1. BiSeBr (P2$_1$/m, No. 11), in the unit cell of BiTeBr: PET-MAD-S 1.6+D3(BJ) (machine-learned potential) (remark: without LO-TO splitting) highest Γ-point phonon frequency 173 cm^-1; vs measured: BiSeBr (Pnma): highest zone-centre phonon = 180 cm⁻¹ (film, Raman)
2. LiAgNaSb (P6$_3$mc, No. 186): r2SCAN (remark: without LO-TO splitting) highest Γ-point phonon frequency 328 cm^-1